Within HSE06 hybrid DFT, W₂Mo₄CoRu₃ (Amm2) is found to have a volume of 14.8 Å³ per atom.

Within r2SCAN meta-GGA, Au₂Ga₂Te₃Se (C2) is found to have a volume of 28.7 Å³ per atom.

LaPdZn₂Si (Imm2) was studied in r2SCAN meta-GGA, where its volume equals 18.8 Å³ per atom.

CsTlCuAgBr₃Cl (P1) was studied in GGA-PBEsol, where its volume equals 33.3 Å³ per atom.

Within r²SCAN+rVV10, YC₈ (P6/mmm) is found to have a volume of 10.3 Å³ per atom.

Ba₂CrTeO₆ (Fm3̄m) was studied in HSE06 hybrid DFT, where its volume equals 13.5 Å³ per atom.

Zn₂HfSnO₆ (R3) was studied in MACE-MPA-0 (machine-learned potential), where its volume equals 11.9 Å³ per atom.

D022 TaAl₃ was studied in MACE-MPA-0 (machine-learned potential), where its volume equals 15.3 Å³ per atom. Experimentally, it has a volume of 15.75 Å³/atom (293 K, diffraction).

Within PET-OMAD-S (machine-learned potential), CuAu-ordered Ga₀.₅Al₀.₅N (at 12 GPa) is found to have a volume of 10.3 Å³ per atom.

La₂Rh₂Ag (P2/m) (+2.4% isotropic strain within the (001) plane) was studied in r2SCAN meta-GGA, where its volume equals 24.3 Å³ per atom.

MgHgGe₂As₄ (I4̄) (under uniaxial strain of -1.2% in the [001] direction) was studied in HSE06 hybrid DFT, where its volume equals 24.9 Å³ per atom.

Na3Ag3Sb2 (R-3m) was studied in r²SCAN0, where its volume equals 26.1 Å³ per atom.

ordered Sn₀.₅Ge₀.₅O₂ (I4̄m2) was studied in SG4, where its volume equals 12.2 Å³ per atom.

Within DFT-LDA, NaHg2GaS4 (I-42m) is found to have a volume of 23.4 Å³ per atom.

Within HSEsol, In₂NP (P3m1) (-1.5% isotropic strain within the (0001) plane) is found to have a volume of 19.3 Å³ per atom.

Within r2SCAN meta-GGA, CdGa₂S₃Se (P1) is found to have a volume of 23.7 Å³ per atom.

Within GGA-PBEsol, VCu (Pmma) is found to have a volume of 12.1 Å³ per atom.

BaSr2Sb2 (P-3m1) was studied in vdW-DF3-opt1, where its volume equals 39.0 Å³ per atom.

Within GGA-PBEsol, ScInS₂ (R3̄m) (-1% isotropic strain within the (0001) plane) is found to have a volume of 21.2 Å³ per atom.

Within HSE06 hybrid DFT, VAu3 (I4/mmm) (remark: not the ground state) is found to have a volume of 17.2 Å³ per atom.

Within r2SCAN meta-GGA, TaRu₅ (P4/mmm) is found to have a volume of 14.3 Å³ per atom.

Nb₂TaMo₄ (R3m) was studied in GGA-PBEsol, where its volume equals 16.2 Å³ per atom.

Ga3AlP4 (Pmm2) was studied in PET-OMat-S (machine-learned potential), where its volume equals 20.9 Å³ per atom.

Within GGA-PBEsol, Lu2TeH4 (R-3m) is found to have a volume of 12.3 Å³ per atom.